Computed values

Task: estimate the MACE-MPA-0 (machine-learned potential) result for GaMnVC (P6_3mc, no. 186).
Answer: polycrystalline shear modulus in the Voigt-Reuss-Hill approximation 96.66 GPa, Hill Young's modulus EH 243.7 GPa, elastic modulus C11 327.2 GPa, elastic modulus C12 109.5 GPa, elastic modulus C13 119.2 GPa and elastic modulus C33 208.5 GPa

Task: estimate the DFT (PBEsol) result for Cs2SO3 (P-3m1, no. 164).
Answer: mean atomic volume 23 A^3/atom

Task: estimate the MN15-L result for Hf2Sn (I4/mmm) (+3% biaxial strain in the (001) plane) (remark: doubtful: the average over energy may be far from the value at the Fermi level itself, and can even change the other way).
Answer: near-Fermi-level density of states (DOS, window half-width ≈ 0.2 eV) 0.469 states/eV per atom

Q: What does r2SCAN meta-GGA give for Hg5S3Se2 (Cm, no. 8)?
A: The mean atomic volume is 28 A^3/atom.

Task: estimate the GW (G₀W₀@r2SCAN) result for Pb4Se3Te (R3m, no. 160).
Answer: calculated Eg^dir 1.797 eV

Task: estimate the DFT (PBEsol) result for Pt4Fe3Si (I4/mmm, no. 139) (in the Fe3Co4Si lattice).
Answer: net magnetization 0.9 μB per atom

Q: What does PET-OMat-S (machine-learned potential) give for SnNa2MgTe4 (I-4, no. 82) (remark: doubtful: it relaxed to a cell whose proportions differ from the given one's by over 8%; without LO-TO splitting)?
A: The highest optical phonon frequency at Γ is 243 cm⁻¹.

Task: estimate the DFT-LDA result for InAsO4 (P2_1/c, no. 14).
Answer: calculated Eg 0.6 eV

Task: estimate the r2SCAN meta-GGA result for SnNi3 (P6_3/mmc, no. 194).
Answer: near-Fermi-level density of states (DOS, window half-width ≈ 0.2 eV) 0.573 states/eV per atom

Task: estimate the DFT (PBEsol) result for AuAgCs2Cl6 (I4/mmm, no. 139) (under uniaxial strain of +2.4% in the [001] direction, other dimensions fixed) (remark: doubtful).
Answer: low-frequency dielectric constant 14

Task: estimate the vdW-DF-C09 result for Mo2Cr4Nb (R-3m, no. 166).
Answer: calculated Eg 0.0 eV

Q: What does PET-OMat-S (machine-learned potential) give for HgPd6Pt (P4/mmm, no. 123)?
A: The softest optical mode frequency at q = 0 (negative if unstable) is 74.94 cm⁻¹.

Q: What does r2SCAN meta-GGA give for Pd4NbTa (Cmmm, no. 65) ((001)-plane biaxial strain: +2%)?
A: The mean atomic volume is 16 A^3/atom.

Task: estimate the DFT (PBEsol) result for Ir3Ru (Pm-3m, no. 221) (remark: doubtful).
Answer: mean carrier speed at the Fermi energy 6.664 10⁵ m/s

Q: What does r2SCAN meta-GGA give for Ru4Ti3Ge4 (Immm, no. 71)?
A: The near-Fermi-level density of states (DOS, window half-width ≈ 0.4 eV) is 0.735 states/eV per atom.

Task: estimate the r2SCAN meta-GGA result for SnPb7S6Se2 (C2/m, no. 12).
Answer: mean atomic volume 27 A^3/atom

Task: estimate the DFT-LDA result for InAlCo2 (P-3m1, no. 164).
Answer: near-Fermi-level density of states (DOS, window half-width ≈ 0.4 eV) 0.676 states/eV per atom, spin polarisation near the Fermi level 0.94 % and maximum local spin moment 0.321 μB

Q: What does r2SCAN meta-GGA give for Sn3GeO (Cmcm, no. 63)?
A: The formation energy from the elements is -0.1 eV/atom.

Task: estimate the DFT (PBEsol) result for Hf3Ti3CoSeS (P-6) (+1.6% biaxial strain in the (0001) plane).
Answer: near-Fermi-level density of states (DOS, window half-width ≈ 0.2 eV) 0.599 states/eV per atom, energy relative to the unstrained structure 6.042 meV/atom and mean in-plane normal stress in the tension-positive convention 3.457 GPa

Task: estimate the DFT (PBEsol) result for InNbO4 (P2/c) (-2% biaxial strain in the (001) plane).
Answer: conduction-band effective mass 1.19 m_e

Q: What does r2SCAN meta-GGA give for In2Ga2Co3 (R-3m, no. 166)?
A: The ρ_calc is 8.767 g cm⁻³, the mean nearest-neighbor separation is 2.440 angstrom, the lattice parameter a is 4.269 angstrom, the c lattice constant is 19.65 angstrom and the In-site bond length averaged over the 7 nearest neighbours is 2.613 angstrom.

In experiments on Cr0.25Pt0.75 (Pm-3m), the saturation moment per atom is 0.63 μB (spontaneous magnetization).
Task: estimate the AM05 result for Pt3Cr (I4/mmm, no. 139) (AFM ↑↑↓↓).
Answer: net magnetization 0.0 μB per atom

Task: estimate the WC result for Sc2NbB6 (P6/mmm) (+5.4% shear strain between [11-20] and [1-100]).
Answer: near-Fermi-level density of states (DOS, window half-width ≈ 0.2 eV) 0.190 states/eV per atom

Task: estimate the r2SCAN meta-GGA result for In4Pd2GaAl (P-6m2).
Answer: mean atomic volume 21 A^3/atom